Task: estimate the HISS result for stannite SnCoAg2S4 (biaxial ε_∥ = +1.6%, (100) plane).
Answer: magnetic moment 0.00 μB per atom

Task: estimate the DFT (LDA) result for ScCuSi (P63/mmc).
Answer: formation energy -0.68 eV per atom

Q: What does r²SCAN+rVV10 give for monoclinic WHfS2Se2 (#12) (in the unit cell of HfTiS2Se2)?
A: The lowest optical phonon at the zone centre (negative if imaginary) is 38.21 cm⁻¹.

Q: What does MVS give for Pb3GeO8 (R-3) (on the lattice of Sn3GeO8)?
A: The theoretical band gap is 1.24 eV.

Task: estimate the SevenNet-0+D3(BJ) (machine-learned potential) result for Hf2GeS4Se2 (Cm) (-1.5% uniaxial strain along [010], other dimensions held).
Answer: lowest optical phonon at the zone centre (negative if imaginary) 52.84 cm⁻¹

Task: estimate the PET-MAD-S 1.6 (machine-learned potential) result for IrRhIn2 (Pmmm) (remark: doubtful: it relaxed to a cell whose proportions differ from the given one's by over 8%).
Answer: shear modulus (Hill average) 51.62 GPa, Young's modulus (Hill average) 139.7 GPa, Poisson's ratio (Hill average) 0.353, longitudinal speed of sound in a polycrystal 4.170 km/s, transverse speed of sound in a polycrystal 1.987 km/s and elastic Debye temperature 260.5 K

Task: estimate the HISS result for monoclinic BiPb2SbSe5 (#8) (in the unit cell of Sn2BiSbSe5).
Answer: theoretical smallest direct gap 1.025 eV

Q: What does DFT-r2SCAN give for hexagonal SnTi2 (#194) (biaxial ε_∥ = -3%, (0001) plane)?
A: The volume is 17.3 Å³ per atom.
In the lab, unstrained SnTi2 (P63/mmc) shows a volume of 17.81 Å³/atom (diffraction).

Q: What does DFT-r2SCAN give for orthorhombic PtCoW2 (#25)?
A: The formation energy is 0.01 eV per atom.

Task: estimate the DFT-r2SCAN result for orthorhombic ordered Ge0.2Si0.8C (#44) (in the unit cell of SnSi4C5).
Answer: mean distance to the nearest neighbour 1.930 Å and mean distance from the Ge site to its 4 nearest neighbours 2.005 Å

Q: What does DFT-r2SCAN give for rhombohedral Ge5SSe2Te2 (#160)?
A: The lowest optical phonon at the zone centre (negative if imaginary) is 35.00 cm⁻¹.

Q: What does HSE06+BSE give for h-BN (#194) (at p = 4 GPa) (remark: doubtful: the step to a band edge, which was taken from another method's bands, may not hold here)?
A: The energy of the lowest bright exciton is 5.326 eV.

Task: estimate the DFT-PBEsol result for Mo2RhIr (Pmmm).
Answer: density of states within about 0.2 eV of the Fermi level 0.512 states/eV per atom, mean Fermi velocity 5.916 10⁵ m/s, shear modulus (Hill average) 179.2 GPa, Young's modulus (Hill average) 452.8 GPa, Poisson's ratio (Hill average) 0.263 and longitudinal speed of sound in a polycrystal 6.306 km/s

Q: What does DFT-r2SCAN give for GaAl2P2As (I-4m2) (+1.5% biaxial strain in the (001) plane)?
A: The volume is 21.5 Å³ per atom.

Q: What does PET-OMAD-S (machine-learned potential) give for tetragonal ordered Sn0.5Si0.5S2 (#82)?
A: The shear modulus (Hill average) is 11.92 GPa, the Young's modulus (Hill average) is 29.49 GPa, the elastic constant C11 is 34.70 GPa, the elastic constant C12 is 0.46 GPa, the elastic constant C13 is 19.06 GPa and the elastic constant C33 is 32.86 GPa.

Q: What does DFT (LDA) give for rhombohedral GeTe (#166)?
A: The formation energy is -0.06 eV per atom.
Experiment gives GeTe (R3m) a formation enthalpy of -7.8 kcal/mol (298 K).